Computed values

compound; space group; case; functional; remark; result; measured
Al2NP(11-20); R3m; 8.7 Å film; PBEsol; -; electron affinity χ 4.34 eV; -
magnesium monoxide; -; -; HSE06@PBE; -; "calculated largest Eg near the Fermi energy 6.243 eV; calculated electronic gap between occupied and empty levels 6.243 eV"; band gap 7.8 eV (magnesia)
B20 manganese silicide(001); P2_13; 8.9 Å film; PBEsol; -; magnetic moment per atom 0.76 Bohr magnetons per atom; -
beta-indium(II) selenide; P6_3/mmc; two-dimensional structure, 3 layers; PBE; -; calculated Eg (direct) 0.885 eV; bulk InSe (P63/mmc): band gap 1.34 eV (12 K, photoluminescence)
MnP; Pnma; -; LDA; -; V/N 11.3 A^3/atom; volume 12.34 Å³/atom (diffraction)
HfNbCN; P3m1; -; r2SCAN; -; DOS near EF (about ±0.4 eV) 0.171 states/eV per atom; -
YAlO3; R32; -; SevenNet-l3i5 (machine-learned potential); -; "polycrystalline shear modulus in the Voigt-Reuss-Hill approximation 70.84 GPa; polycrystalline Young's modulus (Hill) 185.6 GPa; elastic stiffness coefficient c11 291.0 GPa; elastic stiffness coefficient c12 142.2 GPa; elastic stiffness coefficient c13 104.6 GPa; elastic stiffness coefficient c33 211.9 GPa"; -
Hg2Mg3ZnSe6; P1; -; PBEsol; -; heat of formation -0.77 eV atom⁻¹; -
TaW2(001); Fmmm; 6.7 Å film; PBE; -; DOS near EF (about ±0.2 eV) 0.957 states/eV per atom; -
TiVO4; Cmmm; (010) surface, 13.2 Å film; PBE; -; "average nearest-neighbor distance ⟨dNN⟩ 1.877 Å; z_max − z_min of the slab's atomic positions 12.48 Å; minimum nearest-neighbour distance 1.788 Å"; -
InAl3C3; P-6m2; -; PBE; -; DOS near EF (about ±0.4 eV) 0.248 states/eV per atom; -
In2TeSe; P1; neutral tellurium vacancy (V(Te)) (site 2 of 4), 32-atom cell, from the pure elements; r2SCAN+rVV10; doubtful: it relaxed to a cell whose proportions differ from the given one's by over 8%; E_f 1.91 eV; -